## rorisite (CaFCl)
rev-vdW-DF2 results
volume per atom: 17 Å^3/atom
measured: volume = 17.23 Å³/atom (diffraction)

## Y2GeO5 [C2/c], -2.4% biaxial strain in the (100) plane
PET-OMat-S (machine-learned potential) results
volume per atom: 14 Å^3/atom
measured: unstrained Y2GeO5 (C2/c): volume = 14.09 Å³/atom (300 K, diffraction)

## rhombohedral Sb [R-3m], at 6 GPa
MS2 results
volume per atom: 26 Å^3/atom
measured: Sb (R-3m) at ambient pressure: volume = 29.99 Å³/atom (78 K, diffraction)

## MgHg3S2Se2 [Cm]
PET-OMAD-S (machine-learned potential) results
volume per atom: 26 Å^3/atom

## CoZnO2 [No. 156], +1.5% (0001) biaxial strain
PBE results
remark: not the ground state
volume per atom: 12 Å^3/atom

## strontium sulphite [No. 11]
PBEsol results
volume per atom: 14 Å^3/atom

## Co4GeSi3 [R3], +2% uniaxial strain along [1-100]
GFN1-xTB (tight binding) results
volume per atom: 12 Å^3/atom

## platinum disulphide [No. 164]
GFN1-xTB (tight binding) results
volume per atom: 16 Å^3/atom
measured: volume = 18.26 Å³/atom (diffraction)

## HfMoN2 [No. 156]
MACE-MPA-0 (machine-learned potential) results
volume per atom: 11 Å^3/atom

## fluorite-type nickel disilicide
PBE results
volume per atom: 13 Å^3/atom
measured: volume = 13.17 Å³/atom (diffraction)

## Rb2FBr [No. 127]
r2SCAN results
volume per atom: 31 Å^3/atom

## Ga2PAs [No. 156]
GFN1-xTB (tight binding) results
volume per atom: 23 Å^3/atom

## InGa3N3As [No. 156], +1.2% uniaxial strain parallel to [0001]
PBEsol results
volume per atom: 15 Å^3/atom

## BiSbTe3 [No. 26], +1.6% (001) biaxial strain
PBE+D3(BJ) results
volume per atom: 33 Å^3/atom

## Ta4NbWCN5 [Pm], +1.5% uniaxial strain along [010]
SevenNet-0 (machine-learned potential) results
volume per atom: 11 Å^3/atom

## RbCuMnN2 [No. 115], P = 1.5 GPa
PET-OMat-S (machine-learned potential) results
volume per atom: 16 Å^3/atom

## trigermanium tetranitride [No. 159], +2% uniaxial strain parallel to [0001]
PBE results
volume per atom: 13 Å^3/atom

## Ga3PAs2 [No. 44]
GFN1-xTB (tight binding) results
volume per atom: 23 Å^3/atom

## ScBi2TiO6 [No. 146]
PBE results
volume per atom: 13 Å^3/atom

## Zr3TiN2 [Imma], Ima2 order
PBE results
volume per atom: 15 Å^3/atom

## SnSi3Ge4 [Pmm2]
r2SCAN results
volume per atom: 23 Å^3/atom

## InGaSeTe [C2]
PBE results
volume per atom: 30 Å^3/atom

## K2TaNbO6 [No. 225]
SevenNet-0 (machine-learned potential) results
volume per atom: 13 Å^3/atom

## Hf3ZrTi2N6 [P-1], +0.8% biaxial strain in the (001) plane
PBEsol results
remark: doubtful: it relaxed to a cell whose proportions differ from the given one's by over 8%
volume per atom: 11 Å^3/atom